Calculations on CsCl-type CsBr (Pm-3m) (at 3 GPa) with HSE06@PBE yield a theoretical Eg (direct) of 5.850 eV. As measured, CsBr (Pm-3m) at ambient pressure has a band gap of 7.5 eV (mean value).
Calculations on HfSnS₂Se₂ (P3m1, No. 156) with GW (G0W0 from LDA) yield a theoretical Eg (direct) of 1.787 eV.
Calculations on InGa₂N₃ (Cm, No. 8) (+2% (100) biaxial strain) with HSE06@PBE yield a theoretical Eg (direct) of 1.408 eV.
With DFT (r2SCAN), we obtain for MgCdZn₂O₄ (P3m1, No. 156) (+2.25% equibiaxial strain in (0001), other strain components zero) a theoretical Eg (direct) of 0.466 eV.
With GW (G0W0 from LDA), we obtain for SnSiC₂ (P4̄m2, No. 115) a theoretical Eg (direct) of 2.646 eV.
Calculations on loellingite iron diarsenide with B3LYP yield a theoretical Eg (direct) of 1.811 eV.
With GW (G0W0 from LDA), we obtain for AlBN₂ (P6̄m2, No. 187) a theoretical Eg (direct) of 3.919 eV.
Calculations on a sheet of W2Se3Te (+2% biaxial strain in its plane) with r²SCAN+rVV10 yield a theoretical Eg (direct) of 1.304 eV.
Calculations on a sheet of GeSSe (-2.4% uniaxial strain in its plane, at right angles to a shortest lattice vector) with DFT (r2SCAN) (remark: doubtful: the gap is so narrow that the bands may be crossed or inverted) yield a theoretical Eg (direct) of 1.006 eV.
Calculations on WMoS₂Se₂ (P3̄m1, No. 164) (-0.5% [11̄00] uniaxial strain) with DFT (r2SCAN) yield a theoretical Eg (direct) of 1.397 eV. In experiments on WMoS2Se2 (alloy, P63/mmc), the optical gap is 1.74 eV (nanostructure, UV-Vis absorbance).
With DFT (r2SCAN), we obtain for an isolated sheet of As₂Se₃ (arsenic triselenide) (remark: doubtful: it relaxed to a cell whose proportions differ from the given one's by over 8%) a theoretical Eg (direct) of 2.324 eV.
Calculations on pyrophanite (manganese titanate) with DFT (PBEsol) yield a theoretical Eg (direct) of 1.235 eV.
Calculations on Pb₂HfTiO₆ (P4/mmm, No. 123) with DFT (r2SCAN) yield a theoretical Eg (direct) of 2.000 eV.
Calculations on AlP (P63mc) (on the lattice of AlAs) with hybrid DFT (HSE06) yield a theoretical Eg (direct) of 2.872 eV. Measurements on unstrained AlP (zincblende, F-43m) find a smallest direct gap of 3.63 eV (at zone centre, extrapolated to 0 K).
With GW (G0W0 from PBE), we obtain for zinc-blende boron nitride (+3% equibiaxial strain in (111), other strain components zero) a theoretical Eg (direct) of 10.39 eV. When BN (hexagonal (h-BN), P63/mmc) is measured, the smallest direct gap is 6.45 eV (film, doped, 300 K, photocurrent excitation spectroscopy).
Calculations on a sheet of GeSb2Te4 with MS2 yield a theoretical Eg (direct) of 0.548 eV.